Computed values

DFT-r2SCAN run on CdBeS2 [Pna21] finished: static relative permittivity = 9
r²SCAN and r²SCAN+rVV10 run on P1 S2 Se2 Y1 [P-1] finished: static relative permittivity = 9
r²SCAN and r²SCAN+rVV10 run on As1 Ca1 La1 Se1 [R3m] finished: static relative permittivity = 18
DFT-r2SCAN run on Cu2 Se2 Te1 Zr1 [C2/m] finished: static relative permittivity = 16
r²SCAN and r²SCAN+rVV10 run on La2SnSe4 [C2/m] finished: static relative permittivity = 60
DFT-r2SCAN run on Li1 O12 P4 Tb1 [C2/c] finished: static relative permittivity = 6
r²SCAN+U and HSE06 run on melilite-type Sr2MnSi2O7 finished: static relative permittivity = 9 [measured: static permittivity = 8.8 (polycrystal, microwave measurement)]
DFT-r2SCAN run on O12 P3 Ta1 Zr1 [R3c] finished: static relative permittivity = 9
DFT-r2SCAN run on Cd1 P4 Si2 Zn1 [I-4] finished: static relative permittivity = 12